With HSE06+D3, we obtain for HgInGaSe4 in I-4 a calculated electronic band gap of 1.72 eV.

Calculations on monoclinic NH5P2 in C2/c, monoclinic with r²SCAN+D4 yield an E_f of -0.07 eV atom⁻¹.

With DFT (r2SCAN), we obtain for monoclinic FeSnS3 in Cc, monoclinic a mass density of 4.53 g/cc, a decomposition energy ΔEd (compound minus competing phases) of 84 meV per atom and an atomization energy per atom of 3.79 eV atom⁻¹.

Experimentally, Cs2SnCl6 (Fm-3m) has an optical gap of 4.4 eV (cubic vacancy-ordered perovskite, powder, optical absorption). Calculations on vacancy-ordered double perovskite Cs2SnCl6 with HSEsol yield a calculated smallest valence-to-conduction band separation at the same k-point of 4.15 eV, a mass density of 3.53 g/cc and a decomposition energy ΔEd (compound minus competing phases) of -82 meV per atom.